Computed values

crystal, space group, case, functional, remark, result, measured
O₆ScSr₂Zr(0 1 0) surface, P2₁/c, film thickness 8.7 Å, hybrid DFT (HSE06), -, density of states within about 0.2 eV of the Fermi level 0.585 states/eV per atom, -
sphalerite-type cadmium selenide, -, -, PET-MAD-S 1.6+D3(BJ) (machine-learned potential), -, volume 28.4 Å³ per atom, CdSe (P63mc): volume = 28.05 Å³/atom (diffraction)
As₂In₅Sb₃, Cm, "Se_Sb defect (site 2 of 3), on 1 of 9 sublattice sites", PET-MAD-S 1.6 (machine-learned potential), -, substitution energy -0.72 eV, -
CuMoZr₂(1 1 0) surface, P4/mmm, film thickness 7.1 Å, MGGAC, -, calculated band gap 0.00 eV, -
ZnSiO₃ (zinc metasilicate), R3m, "N_O defect (site 1 of 3), N doping level: 8.33%", WC, doubtful, calculated widest gap near the Fermi level 1.067 eV, -
Be₈OSe₇, P3m1, -, DFT (r2SCAN), -, energy of formation -1.05 eV per atom, -
BiSSbSeTe, Pm, -, r²SCAN+D4, doubtful: it includes the strain energy of another functional's geometry, energy of mixing from Sb2SSeTe and Bi2SSeTe in the P21/m structure 0.881 meV/atom, -
Ge₆Se₅SnTe₂, Imm2, -, PET-OMat-S (machine-learned potential), -, volume 25.8 Å³ per atom, -
Cu₃FeSe₄, P-43m, "Al_Fe defect, on 1 of 4 sublattice sites", hybrid DFT (HSE06), -, net spin moment of the cell 7 μB; largest spin moment on one atom 3.375 μB, -
B₂CIr₂La, I4/mmm, -, sX-LDA, -, density of states within about 0.2 eV of the Fermi level 0.256 states/eV per atom, -
Al₃Ca₂Pt₄Si, P-4m2, "Ga_Al defect (5-fold site), on 1 of 12 sublattice sites", hybrid DFT (HSE06), -, density of states within about 0.4 eV of the Fermi level 0.373 states/eV per atom, -
Au₃GeMg₄, P4/mmm, "neutral V_Au defect (next to 6 Au and 8 Mg), 32-atom host supercell, chemical potentials taken from the elemental phases", PET-MAD-S 1.6 (machine-learned potential), -, defect formation energy 1.13 eV, -
Sc2Ir3Sn2, R3m, "neutral Sc-on-Sn antisite (7-fold site), 28-atom cell", DFT-PBEsol, -, density of states within about 0.4 eV of the Fermi level 0.450 states/eV per atom, -
In3Ga3P2Sb4, Cm, "neutral Sb-on-Ga antisite (next to 2 P and 2 Sb), 36-atom cell", HSEsol, -, density of states within about 0.4 eV of the Fermi level 0.044 states/eV per atom, -
O₇Sn₂Zn₃, Cmc2₁, "neutral V_Sn defect, 48-atom host supercell, chemical potentials taken from the elemental phases", r²SCAN+D3(BJ)-ATM, -, defect formation energy 11.17 eV, -
AgCuInSc(1 1 0) surface, F-43m, film thickness 13.8 Å, r²SCAN+D3(BJ), -, surface energy 1.60 J/m², -
N₂SiSnTi₄, P-6m2, "C_N defect, on 1 of 8 sublattice sites", HISS, -, density of states within about 0.4 eV of the Fermi level 0.393 states/eV per atom, -
Sc2CuGa2, P4/mbm, "(100) surface, 9.7 Å film", hybrid DFT (HSE06), -, work function 3.27 eV, -
CoMnRuSi, F-43m, "neutral Co_Ru defect, periodic cell with 32 atoms", DFT (r2SCAN), -, density of states within about 0.4 eV of the Fermi level 0.506 states/eV per atom; spin polarisation near the Fermi level 72.87 %; net spin moment of the cell 33.27 μB; largest spin moment on one atom 3.257 μB, -
Cd₂Hg₅Te₇, I-4m2, "neutral V_Cd defect, periodic cell with 28 atoms", DFT (r2SCAN), -, largest spin moment on one atom 0.066 μB, -
HfZrTi6Pd8In4Sb4, C2, -, N12, doubtful: it includes the strain energy of another functional's geometry, energy of formation -0.49 eV per atom, -
KNaPb₄Rb₂Sb₄, Cm, -, DFT (r2SCAN), doubtful, mean electron mass 0.24 electron masses, -
CaCo₅Zn₇, C2, "neutral V_Co defect (next to 3 Co and 7 Zn), 26-atom host supercell, chemical potentials taken from the elemental phases", PET-OMat-S (machine-learned potential), -, defect formation energy 1.11 eV, -
NbPdSi, Pnma, -, DFT-PBEsol, -, energy of formation -0.77 eV per atom, -
In3GaAsSb3, R3m, "Pb substituting for In (next to 3 As and 1 Sb), 1 in 12", hybrid DFT (HSE06), -, calculated gap between filled and empty levels 0.000 eV, -
H₃Lu₃Se₂Te, R32, -, SCAN+rVV10, -, mean electron mass 0.24 electron masses, -
InN₄Sc₂Y, C2/m, "Ti_Y defect, on 1 of 4 sublattice sites", DFT (r2SCAN), -, calculated widest gap near the Fermi level 1.064 eV; calculated gap between filled and empty levels 0.000 eV, -
In3GaAl4N8, P3m1, -, DFT (r2SCAN), -, calculated widest gap near the Fermi level 0.650 eV; calculated gap between filled and empty levels 0.650 eV, -
BaCu₂Ni, R3m, -, hybrid DFT (HSE06), doubtful: it includes the strain energy of another functional's geometry, energy of formation 0.01 eV per atom, -
CoCrAs2, Pmn21, "(100) surface, 6.9 Å film", DFT (r2SCAN), -, mean distance to the nearest neighbour 2.341 Å; distance between the film's outermost nuclei 5.516 Å; shortest distance between two atoms 2.253 Å, -
In5AlN4As2, P3m1, "neutral As vacancy (next to 4 In), 36-atom cell", r²SCAN+D4, -, density of states within about 0.4 eV of the Fermi level 0.129 states/eV per atom, -
AuKMgSe₂, P2/c, "neutral Mgᵢ defect, 30-atom host supercell, chemical potentials taken from the elemental phases", r²SCAN+D3(BJ), -, defect formation energy 0.35 eV, -